DFT results

[BLYP] W3S5Se, ultrathin sheet (remark: doubtful): hole mass (harmonic mean over directions) = 0.444 m_e
[DFT (PBEsol)] Zr4Al3 (P6/mmm), +2.4% biaxial strain in the (0001) plane: density of states within about 0.2 eV of the Fermi level = 0.505 states/eV per atom, energy relative to the unstrained cell = 16.55 meV/atom, mean in-plane stress, positive in tension = 5.436 GPa
[PET-OMat-S (machine-learned potential)] Pt2PdSi (P2_1/m): shear modulus (Hill average) = 33.10 GPa, Young's modulus (Hill average) = 92.47 GPa
[DFT (r2SCAN)] cesium hexaiodohafnate (Fm-3m): volume = 45.6 Å³ per atom [expt.: volume = 43.46 Å³/atom (diffraction)]
[HSE06@PBE] chalcopyrite magnesium silicon diphosphide: calculated smallest direct gap = 2.033 eV [expt.: band gap = 2.03 eV (chalcopyrite, 298 K, pseudodirect, E perpendicular to c, photoconductivity)]
[MACE-MPA-0 (machine-learned potential)] Si4C3Ge (P-43m): formation energy = 0.15 eV per atom
[EAM (force field)] Co3Ag2Cu (P3m1): shear modulus (Hill average) = 41.88 GPa, Young's modulus (Hill average) = 114.2 GPa, elastic constant C11 = 203.4 GPa, elastic constant C12 = 123.9 GPa, elastic constant C13 = 96.16 GPa, elastic constant C33 = 221.4 GPa
[DFT (PBE)] Hf2Si4C3Ge3 (P3m1) (remark: doubtful: it includes the strain energy of another functional's geometry): formation energy = 0.06 eV per atom
[MACE-MPA-0 (machine-learned potential)] FeAg (R-3m), +0.8% biaxial strain in the (10-10) plane: volume = 15.2 Å³ per atom
[DFT (PBEsol)] Ge5C3 (R3m), at 2 GPa: volume = 13.6 Å³ per atom
[DFT (PBEsol)] SrLaZnTaO6 (F-43m): formation energy = -2.97 eV per atom
[SevenNet-l3i5 (machine-learned potential)] Ti2S3Te (R-3m): bulk modulus = 45 GPa
[DFT (PBE)] Mg3CdZn4O8 (Pm): lowest optical phonon at the zone centre (negative if imaginary) = 63.90 cm⁻¹
[PW91] KAgO (F-43m): formation energy = -0.41 eV per atom
[vdW-DF2] carbon (R-3m), -1.2% biaxial strain in the (0001) plane: energy relative to the unstrained cell = 9.391 meV/atom, mean in-plane stress, positive in tension = -14.33 GPa
[DFT (PBEsol)] Ti3CN2 (Cmmm): formation energy = -1.60 eV per atom